Computed values

- GeSSe [P3m1]: DFT (LDA) volume 20 Å³/atom
- orthorhombic cadmium magnesium zinc telluride CdMgZn₂Te₄ [Pmm2, orthorhombic], +1.5% uniaxial deformation along [010]: DFT-PBE volume 33 Å³/atom
- rhombohedral rhodium cobalt silicide RhCo₃Si₄ [R3, rhombohedral], biaxial ε_∥ = +0.8%, (0001) plane: DFT-PBE volume 12 Å³/atom
- cubic BInMg₃ [Pm3̄m, cubic]: DFT-PBE volume 20 Å³/atom
- monoclinic BiGeSbTe₄ [C2/m, monoclinic], biaxial ε_∥ = -0.8%, (001) plane: MACE-MPA-0 (machine-learned potential) volume 31 Å³/atom
- rhombohedral ScAlO₃ (scandium orthoaluminate) [R3c, rhombohedral]: DFT-PBEsol volume 10 Å³/atom; vs expt.: ScAlO3 (Pnma): volume = 9.30 Å³/atom (293 K, diffraction)
- TaVN2 [P-6m2]: DFT-PBEsol volume 10 Å³/atom
- In4SbP3 [P-43m], +2.4% biaxial strain in the (001) plane: GFN1-xTB (tight binding) volume 29 Å³/atom
- cubic BZO [Pm3̄m, cubic], -0.5% uniaxial deformation along [111]: PET-OMat-S (machine-learned potential) volume 15 Å³/atom; vs expt.: unstrained BaZrO3 (Pm-3m): volume = 14.73 Å³/atom (diffraction)
- cubic bismuth lead tantalum oxide BiPb₂TaO₆ [Fm3̄m, cubic]: DFT-PBE volume 16 Å³/atom
- rhombohedral MoIr intermetallic [R3̄m, rhombohedral]: r2SCAN+rVV10 volume 15 Å³/atom; vs expt.: MoIr (Pmma): volume = 14.64 Å³/atom (diffraction)
- tetragonal OPb₂Se [P4̄m2, tetragonal]: rev-vdW-DF2 volume 24 Å³/atom
- orthorhombic ordered Sn₀.₅Ge₀.₂₅Si₀.₂₅ [Pmm2, orthorhombic], biaxial ε_∥ = +1%, (001) plane: GFN1-xTB (tight binding) volume 28 Å³/atom
- cubic Na₂O (disodium oxide) [Pn3̄m, cubic], at 2 GPa: MACE-MPA-0 (machine-learned potential) volume 20 Å³/atom; vs expt.: Na2O (Fm-3m) at ambient pressure: volume = 14.25 Å³/atom (diffraction)
- tetragonal hafnium germanide Hf₃Ge₂ [P4/mbm, tetragonal]: DFT-PBE volume 19 Å³/atom
- tetragonal V₂O₅ (vanadia) [I4/mmm, tetragonal]: DFT-PBEsol volume 15 Å³/atom; vs expt.: V2O5 (Pmmn): volume = 12.91 Å³/atom (diffraction)
- cubic Na (elemental sodium) [Im3̄m, cubic]: MS2 volume 38 Å³/atom; vs expt.: volume = 37.71 Å³/atom (5 K, diffraction)
- rhombohedral ordered Mg₀.₅Zn₀.₅O [R3m, rhombohedral], biaxial ε_∥ = +0.8%, (0001) plane: PET-MAD-S 1.6 (machine-learned potential) volume 12 Å³/atom
- cubic strontium lanthanum nickel sulfide SrLaNi₂S₆ [Fm3̄m, cubic]: PET-OMat-S (machine-learned potential) volume 19 Å³/atom
- hexagonal calcium nickel lead silicide CaNi₄PbSi₂ [P6̄m2, hexagonal]: SevenNet-0 (machine-learned potential) volume 16 Å³/atom
- orthorhombic O₂RuS₂Sr₂ [Imm2, orthorhombic], biaxial ε_∥ = +1%, (001) plane: DFT-r2SCAN volume 19 Å³/atom
- CdZnGa4O8 [F-43m], -1.2% uniaxial strain along [110]: GFN1-xTB (tight binding) volume 12 Å³/atom
- rhombohedral Al₂AsGa₂Sb₃ [R3m, rhombohedral], biaxial ε_∥ = -0.5%, (0001) plane: MACE-MPA-0 (machine-learned potential) volume 28 Å³/atom
- trigonal CSiSn [P3m1, trigonal]: PET-MAD-S 1.6 (machine-learned potential) volume 17 Å³/atom